Cl substituting for S (site 2 of 2) in molybdenum sulfide selenide (MoSeS) (C2/m) (site fraction 1/8) was studied in PBE+D3(BJ), where its cell parameter a equals 25.52 Å, its lattice parameter b equals 3.209 Å, its unit-cell edge length c equals 5.550 Å, its mean dopant-site bond length (CN = 3) equals 2.491 Å and its ΔV<sub>atom</sub>/V<sub>atom</sub> equals -0.088 %.
Mg substituting for Al in Cr3Si-type triniobium aluminide (dopant: Mg, 12.5%) was studied in DFT (r2SCAN), where its cell parameter a equals 5.191 Å, its mean dopant-site bond length (CN = 12) equals 2.957 Å and its ΔV<sub>atom</sub>/V<sub>atom</sub> equals 0.619 %.
HfNi<sub>5</sub> (F-43m) was studied in DFT (PBE), where its cell parameter a equals 6.678 Å. Experimentally, it has a = 6.69 Å (fcc).
Within DFT (PBEsol), Al<sub>10</sub>Ni<sub>3</sub>Rh<sub>2</sub> (P4/mmm) is found to have a cell parameter a of 4.170 Å and a unit-cell edge length c of 13.45 Å.
Within DFT (PBEsol), Pb substituting for Al in rhombohedral AlBiO<sub>3</sub> (R3c) (site fraction 1/8) is found to have a cell parameter a of 5.483 Å, a unit-cell edge length c of 13.34 Å, a mean dopant-site bond length (CN = 6) of 2.250 Å and a ΔV<sub>atom</sub>/V<sub>atom</sub> of 5.294 %.
Within DFT (PBE), Te substituting for Cl in magnesium chloride (MgCl<sub>2</sub>) (P4<sub>2</sub>/mnm) (-1% biaxial strain in the (001) plane, 1/16 doping) is found to have a cell parameter a of 5.954 Å, a unit-cell edge length c of 3.852 Å, a mean dopant-site bond length (CN = 3) of 2.752 Å and a ΔV<sub>atom</sub>/V<sub>atom</sub> of 2.433 %.
Within r²SCAN+D3(BJ), orthorhombic silicon phosphide (Cmc2<sub>1</sub>) is found to have a cell parameter a of 3.511 Å, a lattice parameter b of 20.44 Å, a unit-cell edge length c of 13.68 Å, a calculated density of 2.397 g/cm3, a mean nearest-neighbor separation of 2.256 Å and an average interlayer spacing of 6.840 Å. Experiment gives it a = 3.526, b = 20.563, c = 13.666 Å (single crystal, 293 K, single-crystal X-ray diffraction, on the paper's own axes) and a density of 2.4 g/cm³ (powder).
Within DFT (PBEsol), sapphire (alumina) is found to have a cell parameter a of 4.775 Å and a unit-cell edge length c of 13.01 Å. In experiments on it, a = 4.754, c = 12.982 Å (corundum, 300 K, XRD and RHEED).
Within DFT (PBE), B substituting for Si (site 2 of 3) in Ge7Si3 (Cm) (1 in 9) is found to have a cell parameter a of 6.876 Å, a lattice parameter b of 3.970 Å, a unit-cell edge length c of 16.39 Å, a mean dopant-site bond length (CN = 4) of 2.145 Å and a ΔV<sub>atom</sub>/V<sub>atom</sub> of -2.828 %.
Within DFT (PBE), ordered Si<sub>0.5</sub>Ge<sub>0.5</sub> (Cm) is found to have a cell parameter a of 13.15 Å, a lattice parameter b of 3.971 Å and a unit-cell edge length c of 5.607 Å.
As substituting for S (next to 3 Mo) in MoS<sub>4</sub>V (P-6m2) (dopant: As, 25%) was studied in PBE+D3(BJ), where its cell parameter a equals 3.102 Å, its unit-cell edge length c equals 11.98 Å, its mean dopant-site bond length (CN = 3) equals 2.660 Å and its ΔV<sub>atom</sub>/V<sub>atom</sub> equals -1.196 %.
Within r²SCAN+D3(BJ), N substituting for O in zirconia (ZrO<sub>2</sub>) (P-3m1) (dopant: N, 5.56%) is found to have a cell parameter a of 3.273 Å, a unit-cell edge length c of 4.556 Å, a mean dopant-site bond length (CN = 3) of 2.186 Å and a ΔV<sub>atom</sub>/V<sub>atom</sub> of 0.156 %.
Within DFT (PBE), a substitutional Re impurity in molybdenum (Mo) (dopant: Re, 3.12%) is found to have a cell parameter a of 3.160 Å, a mean dopant-site bond length (CN = 8) of 2.734 Å and a ΔV<sub>atom</sub>/V<sub>atom</sub> of -0.222 %.
ordered Sb<sub>2</sub>S<sub>1.5</sub>Se<sub>1.5</sub> (Pm) was studied in PBE+D3(BJ), where its cell parameter a equals 11.12 Å, its lattice parameter b equals 3.918 Å, its unit-cell edge length c equals 11.51 Å, its calculated density equals 5.433 g/cm3, its mean nearest-neighbor separation equals 2.605 Å and its β (conventional cell) equals 90.13 degrees.
Within DFT (PBEsol), BiPd (P63/mmc) is found to have a cell parameter a of 4.263 Å, a unit-cell edge length c of 5.617 Å, a calculated density of 11.85 g/cm3, a mean nearest-neighbor separation of 2.821 Å and a minimum nearest-neighbour distance of 2.809 Å. Experiment gives it a = 4.23, c = 5.69 Å (diffraction) and a density of 11.88 g/cm³ (sobolevskite, X-ray density).
Within DFT (PBE), ordered PbS<sub>0.8</sub>Se<sub>0.2</sub> (C2/m) is found to have a cell parameter a of 14.16 Å, a lattice parameter b of 4.271 Å, a unit-cell edge length c of 10.47 Å, a calculated density of 7.489 g/cm3, a mean nearest-neighbor separation of 3.000 Å and a β (conventional cell) of 119.5 degrees.
Within DFT (PBEsol), chalcopyrite copper indium telluride is found to have a cell parameter a of 6.187 Å, a unit-cell edge length c of 12.40 Å, a calculated density of 6.067 g/cm3, a mean nearest-neighbor separation of 2.623 Å and a minimum nearest-neighbour distance of 2.559 Å. When it is measured, a = 6.179, c = 12.36 Å and the density is 6.1 g/cm³ (chalcopyrite).
CuInF4 (C2/m) was studied in DFT (PBEsol), where its cell parameter a equals 6.904 Å, its lattice parameter b equals 7.327 Å and its unit-cell edge length c equals 3.351 Å.
Within DFT (PBE), HfAlN2 (P-3m1) is found to have a cell parameter a of 2.995 Å, a unit-cell edge length c of 5.351 Å, a calculated density of 9.325 g/cm3, a mean nearest-neighbor separation of 2.141 Å and a mean bond length at the Hf site for 6-fold coordination of 2.288 Å.
Vanadium substituting for Mo in ordered W<sub>0.5</sub>Mo<sub>0.5</sub>O<sub>3</sub> (P4mm) (site fraction 1/4) was studied in DFT (PBE), where its cell parameter a equals 5.289 Å, its unit-cell edge length c equals 4.135 Å, its mean dopant-site bond length (CN = 5) equals 1.827 Å and its ΔV<sub>atom</sub>/V<sub>atom</sub> equals -0.226 %.
Within DFT (r2SCAN), Li substituting for Au in beta-AuTi<sub>3</sub> (Pm-3n) (site fraction 1/8) is found to have a cell parameter a of 5.093 Å, a mean dopant-site bond length (CN = 12) of 2.874 Å and a ΔV<sub>atom</sub>/V<sub>atom</sub> of 0.255 %.
Sn substituting for Sb (site 4 of 5) in AsIn<sub>6</sub>Sb<sub>5</sub> (P3m1) (dopant: Sn, 20%) was studied in DFT (r2SCAN), where its cell parameter a equals 4.576 Å, its unit-cell edge length c equals 22.58 Å, its mean dopant-site bond length (CN = 4) equals 2.839 Å and its ΔV<sub>atom</sub>/V<sub>atom</sub> equals 0.030 %.
S substituting for As in ordered InP<sub>0.5</sub>As<sub>0.5</sub> (R3m) (site fraction 1/7) was studied in DFT (PBE), where its cell parameter a equals 4.303 Å, its unit-cell edge length c equals 21.05 Å, its mean dopant-site bond length (CN = 4) equals 2.678 Å and its ΔV<sub>atom</sub>/V<sub>atom</sub> equals 0.422 %.
hexagonal tungsten trioxide (P6/mmm) was studied in DFT (PBE), where its cell parameter a equals 7.442 Å, its unit-cell edge length c equals 3.826 Å, its calculated density equals 6.293 g/cm3, its mean nearest-neighbor separation equals 1.914 Å and its mean bond length at the W site for 6-fold coordination equals 1.915 Å. As measured, it has a = 7.298, c = 3.899 Å (powder, diffraction). As measured, WO3 (P21/c) has a density of 7.16 g/cm³.